Calculated properties

Formula  Space group  System  Theory  Remark  Result  expt.
Ni7Cu2  P-31m  -  r²SCAN  -  calculated VBM–CBM gap 0.0 eV  -
Mg4NiO4(OH)2  R-3m  (0001) surface plane  r2SCAN+U+rVV10  -  surface formation energy 0.3 J/m2  -
ordered NiGe0.125Si0.875  P-1  Be_i  r²SCAN  sensitive to the k-mesh  binding energy of a single interstitial Be atom -0.89 eV  -
PuPd2Si2  I4/mmm  (103) surface plane  r²SCAN  -  work function 4.0 eV  -
Ba2Ru7O18  P-1  Na_i  r²SCAN  -  excess volume of the cell with one added Na atom over the pristine cell 13.4 Å³; M_tot(host cell + one Na atom) − M_tot(host cell) 0.32 Bohr magnetons  -
MoCoP  Pnma  (012) surface  r²SCAN  -  work function 4.3 eV  -
ScPtGe  Pnma  (101) surface plane  RPBE  -  RPBE adsorption energy of C 2.57 eV  -
Fe2Pd  Fd-3m  P_i  r²SCAN  -  binding energy of a single interstitial P atom -0.98 eV; excess volume of the cell with one added P atom over the pristine cell 18.4 Å³; M_tot(host cell + one P atom) − M_tot(host cell) -1.27 Bohr magnetons  -
NaTmW2O8  P2/c  -  r²SCAN  -  shear elastic modulus 44 GPa; Young's modulus E 115 GPa  -
LaIr2Zn2  I4/mmm  -  r²SCAN  -  mean atomic volume 19 Å3/atom  -
PbO2  Pnma  Si_i  r²SCAN  -  binding energy of a single interstitial Si atom 7.14 eV; excess volume of the cell with one added Si atom over the pristine cell 47.6 Å³; M_tot(host cell + one Si atom) − M_tot(host cell) 0.00 Bohr magnetons  -
WSeS  P-3m1  -  optB88-vdW  -  calculated direct band gap 1.60 eV  WSeS (alloy, P63/mmc): optical gap = 1.77 eV (1 layer, micro-photoluminescence peak)
Th5Ge4As  I4/m  -  r2SCAN+rVV10  -  net magnetic moment μ 0.0 μ_B/atom  -
Ni5Cu7  Cmmm  (201) surface plane  r²SCAN  -  work function 4.9 eV  -
Fe2CoPt4Cu  P4mm  -  r²SCAN  -  ρ 15.43 g/cc; energy relative to the most stable decomposition products 53 meV per atom; cohesive energy per atom 5.34 eV atom⁻¹; density of states at the Fermi level 0.63 per eV per atom  -
SrPbLa8Si6O26  P3  -  r²SCAN  -  shear elastic modulus 55 GPa; Young's modulus E 144 GPa  -